{"formula": "InSb", "case": "film with its surfaces parallel to the (110) planes, thickness of about 9 Å, with substitution of the outermost Sb by As", "xc": "GGA-PBEsol", "electron affinity χ [eV]": 4.07}
{"formula": "BaSeO3", "sg": "P21/m, No. 11", "case": "(0 1 0) facet, 11.3 Å thick film", "xc": "GGA-PBE", "electron affinity χ [eV]": 2.60}
{"formula": "Bi2Sb2Se3Te3", "sg": "Cm, No. 8", "case": "isolated sheet, 3-layer slab", "xc": "RPBE+D3", "remark": "doubtful", "electron affinity χ [eV]": 4.94}
{"formula": "CdHgSe2", "sg": "P3m1", "case": "(11-20) surface, 6.5 Å film", "xc": "GGA-PBE", "electron affinity χ [eV]": 4.05}
{"formula": "Al6As5P", "sg": "Cm, No. 8", "case": "(0 1 0) facet, 6.0 Å thick film", "xc": "r²SCAN", "electron affinity χ [eV]": 4.98}
{"formula": "Zn5Se2Te3", "sg": "R3m, No. 160", "case": "(11-20) facet, 6.4 Å thick film", "xc": "GGA-PBE", "electron affinity χ [eV]": 3.66}
{"formula": "WSeTe", "case": "isolated sheet", "xc": "PW91", "remark": "doubtful", "electron affinity χ [eV]": 3.87}
{"formula": "InGaAlP3", "sg": "Cm", "case": "(010) surface, 7.9 Å film", "xc": "HSE06@PBE", "electron affinity χ [eV]": 3.84}
{"formula": "HfZrO4", "sg": "Pc, No. 7", "case": "(0 1 0) facet, 15.1 Å thick film", "xc": "SCAN", "electron affinity χ [eV]": 3.48}
{"formula": "3R-WS2", "sg": "R3m, No. 160", "case": "isolated sheet, 4-layer slab", "xc": "GGA-PBE", "remark": "doubtful", "electron affinity χ [eV]": 3.90}
{"formula": "zinc-blende ZnSe", "sg": "F-43m", "case": "(110) surface, 8.1 Å film", "xc": "GGA-PBE", "electron affinity χ [eV]": 3.88, "lab value": "electron affinity 4.12 eV ((110) face, photoemission ionisation energy minus band gap)"}
{"formula": "Sn2ZrPtS4Se4", "case": "neutral tin vacancy defect (Vac_Sn) in a sheet, calculated in a cell of 36 atoms", "xc": "r²SCAN+rVV10", "electron affinity χ [eV]": 5.30}
{"formula": "PbAl2HfO6", "sg": "P-3m1", "case": "(11-20) surface, 7.0 Å film", "xc": "GGA-PBE", "electron affinity χ [eV]": 2.88}
{"formula": "AgCuS2", "sg": "P21/c, No. 14", "case": "(0 1 0) facet, 7.0 Å thick film", "xc": "GGA-PBE", "electron affinity χ [eV]": 5.25}
{"formula": "rock-salt PbTe", "sg": "Fm-3m", "case": "(001) surface, 12.9 Å film", "xc": "GGA-PBEsol", "electron affinity χ [eV]": 3.61, "lab value": "PbTe (cubic, Fm-3m): electron affinity 4.6 eV (298 K)"}
{"formula": "Si2N2O", "sg": "Cmc21", "case": "(110) surface, 9.4 Å film", "xc": "PBE+D2", "electron affinity χ [eV]": 3.09}
{"formula": "KAgSb2S4", "sg": "C2, No. 5", "case": "(1 0 0) facet, 6.8 Å thick film", "xc": "PBE+D4", "electron affinity χ [eV]": 3.17}
{"formula": "AgCuS", "sg": "Pnma", "case": "(010) surface, 7.9 Å film", "xc": "GGA-PBE", "electron affinity χ [eV]": 4.03}
{"formula": "BN", "sg": "P-6m2, No. 187", "case": "isolated sheet, 2-layer slab", "xc": "vdW-DF-cx", "remark": "doubtful", "electron affinity χ [eV]": 1.70, "lab value": "BN (cubic, F-43m): electron affinity -0.3 eV"}
{"formula": "SnSSe", "case": "isolated sheet", "xc": "HSE", "remark": "doubtful", "electron affinity χ [eV]": 5.13}
{"formula": "MoSeS", "case": "sheet", "xc": "WC", "remark": "doubtful", "electron affinity χ [eV]": 4.23}
{"formula": "Ga3SeS2", "sg": "C2/m", "case": "sheet, 2 layers", "xc": "r²SCAN+rVV10", "electron affinity χ [eV]": 3.65}
{"formula": "GeBiSbTe4", "sg": "R3m, No. 160", "case": "isolated sheet, 1 monolayer", "xc": "HSE", "remark": "doubtful", "electron affinity χ [eV]": 4.18}
{"formula": "SnGeSi", "sg": "Ima2, No. 46", "case": "(1 0 0) facet, 8.2-Å-thick slab passivated with hydrogen", "xc": "GGA-PBE", "electron affinity χ [eV]": 3.56}
{"formula": "Hg3S2Te", "sg": "P3m1, No. 156", "case": "(11-20) facet, 8.8 Å thick film", "xc": "GGA-PBE", "electron affinity χ [eV]": 4.60}
{"formula": "CdHg2ZnS4", "sg": "Cm, No. 8", "case": "(0 1 0) facet, 10.3 Å thick film", "xc": "GGA-PBE", "electron affinity χ [eV]": 4.70}
{"formula": "ScInN2", "sg": "C2/m, No. 12", "case": "(1 0 0) facet, 20.4 Å thick film", "xc": "LDA", "electron affinity χ [eV]": 2.81}
{"formula": "BiSb3Se3Te3", "case": "neutral selenium-on-tellurium antisite (Se_Te) (site 3 of 3) in a sheet, calculated in a cell of 20 atoms", "xc": "r²SCAN+D4", "remark": "doubtful", "electron affinity χ [eV]": 4.47}
{"formula": "Ga2O3", "case": "(100) film, about 12 Å thick, with In for the outermost Ga", "xc": "HSE06@PBE", "electron affinity χ [eV]": 3.90}
{"formula": "TlBiSeTe", "sg": "R3m, No. 160", "case": "(11-20) facet, 8.7 Å thick film", "xc": "LDA", "electron affinity χ [eV]": 4.05}
{"formula": "CdZnTe2", "sg": "I-42d", "case": "(110) surface, 11.1 Å film", "xc": "PBE+D3(BJ)", "electron affinity χ [eV]": 3.59}
{"formula": "Ca2SbCl", "sg": "P3m1, No. 156", "case": "(11-20) facet, 9.2 Å thick film", "xc": "PBE+D3", "electron affinity χ [eV]": 2.75}